Computed values

Formula & Symmetry & Method & Result & expt. \\
\hline
alpha-Zn$_{3}$V$_{2}$O$_{8}$ & - & HSE06 & theoretical least direct gap 4.40 eV & band gap = 2.96 eV (powder, UV-vis absorption edge with integrating sphere) \\
delafossite AgTaN$_{2}$ & - & HSE06 & theoretical least direct gap 2.09 eV & - \\
Rb$_{2}$YInCl$_{6}$ & P2$_{1}$/c, monoclinic & HSE06+D3 & theoretical least direct gap 4.37 eV; density 3.06 g/cm³; energy above competing phases 39 meV/atom & - \\
GeCN$_{2}$ & P2/c, monoclinic & HSE06 & theoretical least direct gap 2.86 eV & - \\
LiClO$_{4}$ & Pnma, orthorhombic & HSE06 & theoretical least direct gap 8.43 eV; density 2.40 g/cm³ & density = 2.43 g/cm³ (orthorhombic, 293 K) \\
NaGeBr$_{3}$ & R-3, rhombohedral & HSE06 & theoretical least direct gap 3.97 eV & - \\
ordered RuSe$_{1.5}$S$_{0.5}$ & R-3, rhombohedral & HSE06 & theoretical least direct gap 1.39 eV & - \\
KLiO & P6$_{3}$/mmc, hexagonal & HSE06 & theoretical least direct gap 4.22 eV & - \\
TaNbO$_{3}$Cl$_{4}$ & P1, triclinic & HSE06 & theoretical least direct gap 3.87 eV & - \\
La2CrO6 & C2/c & HSE06 & theoretical least direct gap 3.31 eV & band gap = 2.39 eV (powder, diffuse reflectance absorption edge) \\
InTe & R3m & HSE06 & theoretical least direct gap 1.02 eV & InTe (I4/mcm): band gap = 0.22 eV (polycrystal, optical absorption) \\
LiRaBr$_{3}$ & Pm-3m, cubic & HSE06 & theoretical least direct gap 4.81 eV & - \\
BaSiH$_{2}$ & Pnma, orthorhombic & HSE06 & theoretical least direct gap 0.46 eV & - \\
Rb2MgGeCl6 & R-3 & HSE06 & theoretical least direct gap 4.42 eV & - \\
MgF$_{2}$ & P4$_{2}$/nmc, tetragonal & r2SCAN & theoretical least direct gap 7.80 eV & MgF2 (P42/mnm): band gap = 12.4 eV (reflectance) \\
InTiTaO$_{6}$ & Pc, monoclinic & HSE06 & theoretical least direct gap 4.88 eV; density 7.10 g/cm³; energy above competing phases 21 meV/atom & - \\